DFT results

According to r2SCAN meta-GGA, Zn<sub>2</sub>FeO<sub>3</sub>F in R-3c, rhombohedral has a net magnetic moment μ of 0.00 μB/atom.

At the DFT (PBE) level, V<sub>2</sub>Mo<sub>3</sub>Ge<sub>2</sub>Si in Ibam, orthorhombic shows a largest local magnetic moment (spin contribution) of 0.000 μB.

According to DFT-LDA, B<sub>6</sub>NSb<sub>5</sub> in P3m1, trigonal (remark: without LO-TO splitting) has a highest-frequency Γ mode without LO–TO splitting of 971 cm^-1.

At the GW (G0W0 from PBE) level, GeSi<sub>3</sub>O<sub>8</sub> in C2, monoclinic shows a calculated lowest direct band-gap energy E<sub>dir</sub> of 8.083 eV.

At the r2SCAN meta-GGA level, copper(II) selenide (CuSe) in P4<sub>2</sub>/mmc, tetragonal shows a volume per atom of 20.9 Å3/atom. When CuSe (P63/mmc) is measured, the volume is 19.31 Å³/atom (diffraction).

According to WC, SiGe in R3m, rhombohedral has a directional harmonic mean hole mass ⟨1/m<sub>h</sub>*⟩⁻¹ of 0.152 m_0.

According to DFT (PBEsol), Y<sub>2</sub>Sc<sub>3</sub>InN<sub>6</sub> in P3m1, trigonal (on the lattice of Y2Sc3GaN6) has an average nearest-neighbor distance ⟨d<sub>NN</sub>⟩ of 2.262 Å and a ⟨d⟩ from the In site to its 6 NNs of 2.294 Å.

At the DFT (PBEsol) level, anatase-type zirconia (-1% biaxial strain in the (001) plane) shows a calculated lowest direct band-gap energy E<sub>dir</sub> of 4.209 eV. When unstrained ZrO2 (monoclinic, P21/c) is measured, the smallest direct gap is 5.3 eV (electron energy loss spectroscopy).